Calculated properties

Pd2Au3In8(100) slab (#65), 9.2-Å-thick slab by WC => DOS near EF (about ±0.2 eV) 0.421 states/eV per atom
RuCoAg2 (#164) by SevenNet-l3i5 (machine-learned potential) => elastic constant C44 18.72 GPa, Poisson's ratio (Voigt–Reuss–Hill average) 0.391
Cd3Zn3S2Se4 (#6), neutral H interstitial, 24-site supercell, all Δμ = 0 relative to the elemental phases by DFT (PBEsol) => E_form 1.93 eV
alpha-Ti2O3, Cd incorporated on the Ti sublattice, sublattice concentration 1/16 by DFT (PBEsol) => ΔE_sub 4.22 eV
Ti5Ru4Al (P4/mmm), (110) surface, 4.3 Å film by HSEsol => DOS near EF (about ±0.2 eV) 0.498 states/eV per atom
Hf2In5 (#127) by r2SCAN+SOC => DOS near EF (about ±0.4 eV) 0.484 states/eV per atom
HfCoGe(100) slab (#62), 16.0-Å-thick slab by MACE-MPA-0 (machine-learned potential) => γ_surf 2.19 J/m²
CaMgLa4Se6 (#10) by PET-OMat-S (machine-learned potential) => elastic Debye temperature θD 248.8 K
ZrTiAs, (100)-oriented film, ~8 Å thick, outermost Ti replaced by Ta by HSE06 hybrid DFT => calculated band gap Eg 0.00 eV
La9ScSn2 (P4/mmm), neutral Sn vacancy, 24-atom cell, from the pure elements by DFT (PBEsol) => E_form 3.71 eV
RbKPdBr4 (#47) by HSE06 hybrid DFT => unit-cell edge length a 4.491 Å, unit-cell parameter b 7.499 Å, c 7.722 Å
NiCu11Sn4 (#25), neutral Sn antisite on the Cu site (site 1 of 6), periodic cell with 32 atoms by r2SCAN meta-GGA => average nearest-neighbor outward relaxation at the defect site 0.113 Å, maximum displacement of a host atom from its unrelaxed position 0.364 Å
Ca2Cu3AlGe4 (#115), neutral Cu antisite on the Ge site (site 1 of 3), 30-site supercell, all Δμ = 0 relative to the elemental phases by HSE06 hybrid DFT (remark: doubtful: it includes the strain energy of another functional's geometry) => E_form 0.27 eV
ScNi2AsO6 (#146) by DFT-LDA => max. atomic spin moment ms 1.349 μ_B
MgZn2Se2Te(100) slab (#44), 8.3-Å-thick slab by DFT (PBEsol) => γ_surf 0.34 J/m²
BaGaSbF (#129), neutral F vacancy defect, 32-site supercell, all Δμ = 0 relative to the elemental phases by PET-MAD-S 1.6 (machine-learned potential) => E_form 5.98 eV
CaPtAs(110) slab (#26), 11.7-Å-thick slab by HSE06 hybrid DFT => calculated Eg^dir 0.614 eV
Sc2TaNbGe2, (001)-oriented film, ~15 Å thick, outermost Sc replaced by Zr by HISS => DOS near EF (about ±0.2 eV) 0.799 states/eV per atom
Co6Pd (#164) by EAM (force field) => elastic constant C44 55.75 GPa, Poisson's ratio (Voigt–Reuss–Hill average) 0.355
SrAg2SbAs (#129) by DFT (PBEsol) (remark: doubtful) => DOS near EF (about ±0.2 eV) 0.403 states/eV per atom
RbYIn2Cl6 (#146), neutral In vacancy defect (site 1 of 2), periodic cell with 30 atoms by DFT (PBEsol) => total spin moment ms of the cell 1 μ_B, max. atomic spin moment ms 0.188 μ_B
K2NiF4-type Ba2SnO4 by DFT-LDA (remark: doubtful) => mh* (harmonic average over directions) 1.703 m0
Ag2GeTe3(110) slab (#36), 6.6-Å-thick slab by HISS => valence band maximum below the vacuum level 5.93 eV
Sr2Zn3 (#64) by HSE06 hybrid DFT (remark: doubtful: it includes the strain energy of another functional's geometry) => enthalpy of formation -0.16 eV atom⁻¹
ordered GaTe0.5S0.5 (#186) by evGW0@r2SCAN => calculated Eg^dir 1.739 eV
tetragonal scheelite BiVO4 (I41/a), P substituting for Bi, 1 in 4 by RS-DDH => calculated widest DOS gap near the Fermi level EF 3.076 eV, calculated ε(lowest unoccupied) − ε(highest occupied) 3.076 eV
Rb5SrK2Zn4Ge4 (#8), distant dopant pair by PBEsol+D3(BJ) => max. atomic spin moment ms 0.000 μ_B
Cu3AsS4 (#31), Fe incorporated on the Cu sublattice (site 1 of 2), sublattice concentration 1/12 by HSE06 hybrid DFT => calculated widest DOS gap near the Fermi level EF 0.582 eV, calculated ε(lowest unoccupied) − ε(highest occupied) 0.582 eV, total spin moment ms of the cell 3 μ_B, max. atomic spin moment ms 3.439 μ_B [expt.: undoped Cu3AsS4 (Pmn21): band gap = 1.36 eV]
ilmenite-type ZnGeO3 (#148), P incorporated on the Ge sublattice, sublattice concentration 1/8 by GAM => ΔE_sub 1.00 eV
La6AsP2Te3 (#2) by r2SCAN meta-GGA => unit-cell edge length a 4.398 Å, unit-cell parameter b 9.021 Å, c 10.04 Å
LaIrRhAs2(100) slab (#129), 4.3-Å-thick slab by HSE06 hybrid DFT => calculated band gap Eg 0.00 eV
LuCuSrSe3 (#63) by r2SCAN meta-GGA => arithmetic mean of the Voigt and Reuss shear moduli 19.39 GPa, VRH Young's modulus 51.95 GPa, Poisson's ratio (Voigt–Reuss–Hill average) 0.340, longitudinal wave velocity of the polycrystalline aggregate 3.493 km s⁻¹, polycrystalline transverse sound velocity 1.720 km s⁻¹, elastic Debye temperature θD 199.9 K